Calculated properties

Ca2Au4Zn3Ga (space group P-4m2), -1.5% uniaxial strain along [110] by r²SCAN => lattice constant a 4.217 Å, lattice constant c 11.21 Å, density 9.445 g/cm³, mean distance to the nearest neighbour 2.692 Å, shortest distance from Zn to its first shell of neighbours 2.517 Å, longest distance from Zn to its first shell of neighbours 2.628 Å
C6N4 (space group P2_1/c) by r2SCAN+D3(BJ) => lattice constant a 6.891 Å, lattice constant c 9.401 Å, density 1.409 g/cm³, mean distance to the nearest neighbour 1.196 Å, β of the conventional cell 129.4 °, shortest distance from C to another atom 1.153 Å
C4H9NO4Se (space group Pc), at 4 GPa by HSE06+D3 => lattice constant a 6.448 Å, lattice constant b 4.665 Å, lattice constant c 11.72 Å, density 2.239 g/cm³, mean distance to the nearest neighbour 1.150 Å, shortest distance from O to its first shell of neighbours 1.037 Å
Mg2PN3 (space group Cmc2_1) by r²SCAN => lattice constant a 9.712 Å, lattice constant b 5.645 Å, lattice constant c 4.692 Å, density 3.140 g/cm³, mean distance to the nearest neighbour 1.777 Å; vs measured: a = 9.705 Å (powder X-ray diffraction, on the paper's own axes)